## LaAuGa2 (R-3m), +1.5% biaxial strain in the (0001) plane
HSE06 results
lowest q = 0 optical phonon frequency ν_opt (minus sign if imaginary): 69.42 1/cm

## Zn₅S₂Se₃ (Imm2, orthorhombic), +1.2% uniaxial deformation along [010]
HSE06 results
calculated band-gap energy: 2.6 eV
measured: ZnS0.4Se0.6 (alloy, F-43m): band gap 2.83 eV (film, optical transmittance)

## Mg₂CdZnO₄ (magnesium cadmium zinc oxide) (Pmmm, orthorhombic)
LDA results
calculated Eg (direct): 0.961 eV

## B2AsSb (R3m)
PBEsol results
V/N: 16 A^3/atom

## Ca₂H₃Cl (P3̄m1, trigonal)
PBEsol results
remark: doubtful: it relaxed to a cell whose proportions differ from the given one's by over 8%
low-frequency dielectric constant: 13

## TaSi (Pnma), +1% uniaxial strain along [001]
SevenNet-0 (machine-learned potential) results
remark: without LO-TO splitting
highest Γ-point phonon frequency: 378 1/cm

## Sn₂S₃Te (Pmn2₁, orthorhombic)
rVV10 results
lowest q = 0 optical phonon frequency ν_opt (minus sign if imaginary): 13.80 1/cm

## Mg-Y-Sc compound Mg₂Y₃Sc (P4/mmm, tetragonal), uniaxial ε_[100] = +3%, ε⊥ = 0
PBEsol results
lowest q = 0 optical phonon frequency ν_opt (minus sign if imaginary): 66.93 1/cm

## Ca2Rh3Al (R-3m)
HSE06 results
calculated band-gap energy: 0.0 eV

## BaCa₂ZnO₄ (barium calcium zinc oxide) (Cmmm, orthorhombic)
PBEsol+U results
orientationally averaged effective hole mass (harmonic average): 0.857 mₑ

## Ba₂Zn₂SiPb (Amm2, orthorhombic)
SevenNet-l3i5 (machine-learned potential) results
V/N: 31 A^3/atom

## NaLiBe₂P₂ (sodium lithium beryllium phosphide) (P3̄m1, trigonal)
r2SCAN+rVV10 results
calculated Eg (direct): 2.433 eV

## RbSrRhF₆ (rubidium strontium rhodium fluoride) (P312, trigonal)
r²SCAN results
lowest q = 0 optical phonon frequency ν_opt (minus sign if imaginary): -62.89 1/cm
average ε∞: 2.315
zero-frequency electronic refractive index (directional average): 1.522
double refraction (ne − no): -0.024

## Ta-Pt-Ga compound Ta₂PtGa₃ (R3̄m, rhombohedral), in the Ta₂PtCu₃ lattice
r²SCAN results
remark: without LO-TO splitting
highest Γ-point phonon frequency: 405 1/cm

## La₂TiNbGe₂ (lanthanum titanium niobium germanide) (P4̄m2, tetragonal)
r²SCAN results
mass per unit volume: 6.566 g/cc
mean nearest-neighbor separation: 2.860 Å
cell length a: 4.104 Å
lattice parameter c: 8.467 Å
La-site bond length averaged over the 9 nearest neighbours: 3.362 Å

## MnCo2Al (Fm-3m), +0.8% biaxial strain in the (001) plane
HSE06 results
remark: doubtful
V/N: 14 A^3/atom

## Sc₃SiC (Pm3̄m, cubic)
HSE06 results
V/N: 17 A^3/atom

## C2BiO3 (C2/m), -2.4% biaxial strain in the (100) plane
evGW@r2SCAN results
calculated band-gap energy: 4.6 eV

## InAlSe₃ (indium aluminum selenide) (C2/m, monoclinic), 1.5 GPa
HSE06+D3(BJ) results
calculated Eg (direct): 1.555 eV

## MnRu₂As (manganese ruthenium arsenide) (Fm3̄m, cubic)
PBEsol results
lowest q = 0 optical phonon frequency ν_opt (minus sign if imaginary): 183.2 1/cm

## Ca-Y-Ir-Ga compound CaYIr₂Ga (Imm2, orthorhombic), [001], [100] shear strain component = +3%
r²SCAN results
electronic DOS in a window of about ±0.2 eV centered on the Fermi energy: 0.521 states/eV per atom
strain energy: 2.651 meV/atom
shearing stress: 1.394 GPa

## Hf-Sn compound HfSn₂ (Cmcm, orthorhombic), under biaxial strain of -1.5% in the (001) plane
r²SCAN results
cell length a: 4.069 Å
lattice parameter b: 15.47 Å
lattice parameter c: 4.261 Å
mass per unit volume: 10.30 g/cc
mean nearest-neighbor separation: 2.968 Å
minimum first-shell coordination distance d_min of Sn: 2.946 Å

## PbZn3TeSe3 (Pm)
PET-MAD-S 1.6 (machine-learned potential) results
formation enthalpy: -0.6 eV atom⁻¹

## Sc-Pd-In compound ScPdIn₅ (P4/mmm, tetragonal)
r2SCAN+D3(BJ)-ATM results
formation enthalpy: -0.4 eV atom⁻¹